- Cd3Mg4S6Se [No. 160]: DD-RSH-CAM calculated minimum direct band gap 3.693 eV
- wurtzite beryllia [No. 186]: r2SCAN+D3(BJ) calculated minimum direct band gap 8.672 eV [lab value: band gap = 10.6 eV]
- RbPbSbCl6 [No. 149], pressurized to 1.5 GPa: r2SCANh calculated minimum direct band gap 3.785 eV
- Rb2ZnSnTe4 [I-42m], on the lattice of Rb2ZnGeTe4: HSE06 calculated minimum direct band gap 1.889 eV
- Hg2SiS4 [No. 121]: HSE06 calculated minimum direct band gap 2.367 eV, hole conductivity effective mass (directional harmonic mean) 0.664 mₑ, GH 16.08 GPa, aggregate Young's modulus Y (VRH) 42.09 GPa, C11 48.38 GPa, C12 25.61 GPa
- HgZnCdSe3 [Cc], +1% uniaxial strain along [010]: HSE06 calculated minimum direct band gap 1.064 eV, elastic strain energy 0.469 meV atom⁻¹, uniaxial stress (tension positive) 0.559 GPa
- Ga2Al2PAs3 [No. 8]: LDA calculated minimum direct band gap 0.825 eV
- Hf2N2S [P-3m1], +1.5% uniaxial strain along [0001]: PBE0 calculated minimum direct band gap 3.790 eV
- cubic lithium antimonide, +1% isotropic strain within the (001) plane: GW (G0W0@PBE) calculated minimum direct band gap 3.154 eV [lab value: Li3Sb (Fm-3m): smallest direct gap = 3.1 eV (film, optical)]
- C2ZnN2S2 [No. 14]: r2SCAN calculated minimum direct band gap 3.533 eV
- YSc5AlN7 [No. 160], -2% strain applied along the [1-100] axis: HSE06 calculated minimum direct band gap 1.921 eV, elastic strain energy 5.355 meV atom⁻¹, uniaxial stress (tension positive) -7.691 GPa
- B3As2Sb [No. 44], -1.2% isotropic strain within the (010) plane: r2SCAN calculated minimum direct band gap 1.423 eV